AM05 run on Li2ScGaS4 in I-4 finished: mean electron mass = 0.79 m_e
revTPSS run on NbAg in P4/nmm finished: calculated band gap = 0.0 eV
HSE06 run on Br1 Cl5 K2 Mn1 in #107 finished: energy of formation = -1.5 eV/atom
PET-OMat-S (machine-learned potential) run on In2 Se4 Zn1 in #111 finished: shear modulus (Hill average) = 18.21 GPa, Young's modulus (Hill average) = 46.35 GPa, elastic constant C11 = 48.78 GPa, elastic constant C12 = 26.40 GPa, elastic constant C13 = 27.15 GPa, elastic constant C33 = 46.93 GPa
r2SCAN run on Fe2AlGa3 in C2 finished: density = 7.140 g/cm³, mean distance to the nearest neighbour = 2.540 Å, lattice constant a = 4.654 Å, lattice constant b = 8.112 Å, lattice constant c = 4.734 Å, β of the conventional cell = 115.1 °
PBEsol run on CoAlGe in P4/nmm, -1% biaxial strain in the (110) plane finished: net moment = 0.1 μB/atom
r2SCAN run on Cu3 Ni2 Pt1 in #156 finished: energy of formation = 0.0 eV/atom
r2SCAN run on Mo9 Nb2 W1 in #71 finished: density of states within about 0.4 eV of the Fermi level = 0.526 states/eV per atom, highest zone-centre vibration of the computed cell = 269.1 cm⁻¹
PET-OMAD-S (machine-learned potential) run on Mo1 N6 Zr5 in #164 (remark: without LO-TO splitting) finished: top optical phonon = 552 cm-1
GFN1-xTB (tight binding) run on Al1 B4 N5 in #160 finished: hole mass (harmonic mean over directions) = 2.795 m_e
r2SCAN run on fluorite CaF2, +3% biaxial strain in the (110) plane finished: energy relative to the unstrained cell = 10.83 meV/atom, mean in-plane stress, positive in tension = 4.142 GPa
GLLB-SC run on N1 O1 P1 in #24, +2% biaxial strain in the (010) plane finished: calculated smallest direct gap = 8.342 eV
r2SCAN run on wurtzite BP finished: volume = 12 Å³/atom; vs lab value: BP (F-43m): volume 11.77 Å³/atom (diffraction)
r2SCAN run on In2 O5 Si1 in #63 finished: hole mass (harmonic mean over directions) = 1.672 m_e
r2SCAN run on ScBiO4 in C2/c finished: density = 7.346 g/cm³, mean distance to the nearest neighbour = 2.072 Å, lattice constant a = 7.046 Å, lattice constant b = 10.85 Å, lattice constant c = 5.095 Å, β of the conventional cell = 132.4 °
SevenNet-0 (machine-learned potential) run on PtCu2 in C2/m finished: energy of formation = -0.1 eV/atom
HSE06+D3(BJ) run on B1 S1 in #164 finished: calculated band gap = 3.0 eV; vs lab value: B1 S1 (rhombohedral (r-B1 S1), R-3m): optical gap 3.1 eV (powder, absorption onset at 400 nm, p-type, UV-vis absorption)
r2SCAN+rVV10 run on TaRuCoMg in F-43m finished: energy of formation = -0.2 eV/atom
PBEsol run on Pt2Pd3 in I4/mmm, +1% biaxial strain in the (110) plane finished: volume = 15 Å³/atom
PBEsol run on Ba3 S9 Sr1 Ta2 in #164 finished: lowest optical phonon at the zone centre (negative if imaginary) = -88.42 cm⁻¹
r2SCAN run on Hf1 Mn3 Ti2 V6 in #71, -3.6% biaxial strain in the (001) plane finished: lattice constant a = 4.055 Å, lattice constant b = 8.397 Å, lattice constant c = 9.192 Å, density = 7.902 g/cm³, mean distance to the nearest neighbour = 2.475 Å, shortest distance from Ti to its first shell of neighbours = 2.513 Å
rev-vdW-DF2 run on Au1 C1 N1 in #183 finished: lowest optical phonon at the zone centre (negative if imaginary) = 224.8 cm⁻¹, mean lattice thermal conductivity at 300 K = 26.13 W/(m K), lattice thermal conductivity across the c axis at 300 K = 0.874 W/(m K), lattice thermal conductivity along the c axis at 300 K = 76.64 W/(m K), mean lattice thermal conductivity at 300 K with a single isotope of each element = 26.16 W/(m K)
TASK run on Sr1 Te3 in #127 (remark: doubtful: the cell's symmetry or starting geometry may have kept it from a lower structure) finished: hole mass (harmonic mean over directions) = 0.498 m_e
r2SCAN run on Cu1 In2 Pt1 Ti2 in #187 finished: energy of formation = -0.4 eV/atom